When ordered Rb2Zr0.5Ti0.5Sb2 (I222) is calculated with PET-OMat-S (machine-learned potential), the volume is 43.2 Å³/atom.
When MgLu3Rh3Zn2 (Amm2) is calculated with DFT-r2SCAN, the volume is 18.5 Å³/atom.
In experiments on C15Bi2O15W3 (P-1) at ambient pressure, the volume is 17.61 Å³/atom (diffraction). We ran r²SCAN+rVV10 on C15Bi2O15W3 (P-1) (at 0.5 GPa) and found that its volume is 16.0 Å³/atom.
When Ag2ZnSiSSe3 (Cm) (ε_biax = -1.2% in the (001) plane) is calculated with DFT-r2SCAN, the volume is 23.1 Å³/atom.
We ran vdW-DF-cx on YInCl6 (C2/c) and found that its volume is 27.0 Å³/atom.
We ran DFT-r2SCAN on Ti2VMo2 (R-3m) (at a pressure of 4 GPa) and found that its volume is 15.1 Å³/atom.
When Ge2Bi2Te5 (P1) (ordered P1 structure with 56% unlike-atom pairs) is calculated with DFT-PBEsol, the volume is 31.3 Å³/atom.
We ran DFT-PBEsol on SrLaRu2Si2 (P4mm) and found that its volume is 21.5 Å³/atom.
We ran DFT-r2SCAN on AuCuSb (F-43m) and found that its volume is 20.4 Å³/atom.
We ran DFT-PBEsol on YScCS (P63mc) and found that its volume is 16.7 Å³/atom.
When NiAgCu2Al6 (P3m1) is calculated with PET-OMat-S (machine-learned potential), the volume is 15.3 Å³/atom.
We ran DFT-PBEsol on Li2MgSiS4 (I-4) (+2% biaxial strain in the (001) plane) and found that its volume is 20.2 Å³/atom.